| Compound | Space group | Case | Functional | Remark | Result | observed |
|---|---|---|---|---|---|---|
| cubic perovskite cesium manganese trifluoride | - | on the lattice of CsCdF3 | DFT (r2SCAN) | - | Poisson's ratio (Hill average) 0.255; longitudinal speed of sound in a polycrystal 3.993 km/s; transverse speed of sound in a polycrystal 2.289 km/s; elastic Debye temperature 288.5 K | - |
| Ru2GeSi | P4/mmm, No. 123 | -1% biaxial strain in the (110) plane | DFT (PBE) | - | volume 13.3 Å³/atom | - |
| TiZr3O8 | Amm2, No. 38 | at 12 GPa | HSEsol | - | calculated smallest direct gap 4.489 eV | - |
| GeSSe | P3m1, No. 156 | - | DFT (LDA) | - | bulk modulus 45 GPa | - |
| rock-salt barium selenide | Fm-3m, No. 225 | - | DFT (PBEsol) | - | volume 35.1 Å³/atom | volume 35.94 Å³/atom (diffraction) |
| InAlS3 | P63/mmc | at 6 GPa | DFT (PBE) | without LO-TO splitting | top optical phonon 478 cm-1 | - |
| Be4CdS5 | R3m, No. 160 | - | BLYP | - | hole mass (harmonic mean over directions) 0.738 m_e | - |
| TiS | P63/mmc | +0.5% uniaxial strain along [0001] | DFT (PBE) | - | lattice constant a 3.253 Å; lattice constant c 6.496 Å; density 4.459 g/cm³; mean distance to the nearest neighbour 2.483 Å; shortest distance from Ti to its first shell of neighbours 2.483 Å; longest distance from Ti to its first shell of neighbours 2.483 Å | unstrained TiS (NiAs type, P63/mmc): a = 3.299, c = 6.38 Å; unstrained TiS (P63/mmc): density 4.57 g/cm³ (x-ray) |
| VRbCl3 | P63/mmc, No. 194 | +0.75% biaxial strain in the (0001) plane | DFT (PBE) | - | lattice constant a 7.196 Å; lattice constant c 6.229 Å; density 2.886 g/cm³; mean distance to the nearest neighbour 2.714 Å; shortest distance from Rb to its first shell of neighbours 3.601 Å; longest distance from Rb to its first shell of neighbours 3.818 Å | unstrained VRbCl3 (P63/mmc): a = 7.051, c = 5.985 Å (diffraction) |
| Sn3ZrS8 | R-3m, No. 166 | -3% uniaxial strain along [0001] | DFT (PBE) | - | volume 24.0 Å³/atom | - |
| cubic rubidium lead triiodide | - | - | DFT (LDA) | - | mean electron mass 0.12 m_e | - |
| SnGe3Br8 | P-6m2, No. 187 | -3% biaxial strain in the (0001) plane | rev-vdW-DF2 | - | volume 31.1 Å³/atom | - |
| InFeO3 | Pm-3m | - | DFT (r2SCAN) | - | net moment 0.70 μB/atom | - |
| B2 AuCd | Pm-3m | - | DFT (r2SCAN) | - | volume 18.9 Å³/atom | volume 18.30 Å³/atom (diffraction) |
| Al2Co2Ti3 | C2/m, No. 12 | -1.5% biaxial strain in the (001) plane | DFT (PBEsol) | - | longest distance from Al to its first shell of neighbours 3.113 Å; strain normal to the (001) plane 2.006 % | - |
| SnHfO4 | Cmmm, No. 65 | +0.5% biaxial strain in the (001) plane | GW (G0W0 from PBE) | - | calculated band gap 3.87 eV | - |
| MgZnO2 | P4mm | +1.5% uniaxial strain along [001] | DFT (PBEsol) | - | lattice constant a 2.990 Å; lattice constant c 12.90 Å; density 5.254 g/cm³; mean distance to the nearest neighbour 2.114 Å; shortest distance from Mg to its first shell of neighbours 2.114 Å; longest distance from Mg to its first shell of neighbours 2.150 Å | - |
| Ni3Ir3GeSi2 | P-6, No. 174 | - | DFT (PBE) | - | volume 12.8 Å³/atom | - |
| Sn2GeSe3 | P-3m1, No. 164 | +1.5% biaxial strain in the (10-10) plane | DFT (PBE) | - | calculated band gap 0.00 eV | - |
| Nb2PbBaO6 | P4/mmm, No. 123 | at 10 GPa | DFT (PBEsol) | - | density of states within about 0.2 eV of the Fermi level 0.276 states/eV per atom | - |
| HfBr2 | - | sheet | DFT (PBEsol) | - | electron affinity 3.40 eV | - |
| TiSiC2 | P63mc, No. 186 | +0.8% uniaxial strain along [0001] | DFT (PBEsol) | - | lattice constant a 3.219 Å; lattice constant c 10.37 Å; density 3.568 g/cm³; mean distance to the nearest neighbour 1.919 Å; shortest distance from C to its first shell of neighbours 1.885 Å; longest distance from C to its first shell of neighbours 2.111 Å | - |
| K2As2SnS6 | P-3, No. 147 | -1.5% uniaxial strain along [11-20] | HSE03 | - | calculated band gap 1.92 eV | unstrained K2As2SnS6 (P-3): band gap 1.89 eV (powder, diffuse reflectance) |
| tin(IV) sulfide | - | atomically thin sheet | HSEsol | - | calculated smallest direct gap 2.916 eV | - |
| In2Eu3O5F2 | I4/mmm, No. 139 | - | SevenNet-l3i5 (machine-learned potential) | - | volume 15.9 Å³/atom | - |
| NbW | Pm-3m, No. 221 | - | DFT (PBE) | - | bulk modulus 234 GPa | - |
| Tl2SbBi | P4/mmm, No. 123 | -1% uniaxial strain along [001] | DFT (PBEsol) | - | calculated band gap 0.00 eV | - |
| In2NP | R3m, No. 160 | - | MACE-MPA-0 (machine-learned potential) | - | volume 20.6 Å³/atom | - |
| MnCo10Fe3 | P3m1, No. 156 | - | PET-OMat-S (machine-learned potential) | without LO-TO splitting | top optical phonon 269 cm-1 | - |
| Zr4O7S | Pmm2 | - | HSE03 | - | calculated smallest direct gap 2.565 eV | - |
| Sn8CuPd | C222, No. 21 | - | DFT (PBE) | - | density of states within about 0.2 eV of the Fermi level 0.426 states/eV per atom | - |
| Ni3RuSi8 | R-3m, No. 166 | - | LAK | doubtful: it includes the strain energy of another functional's geometry | energy of formation -0.20 eV/atom | - |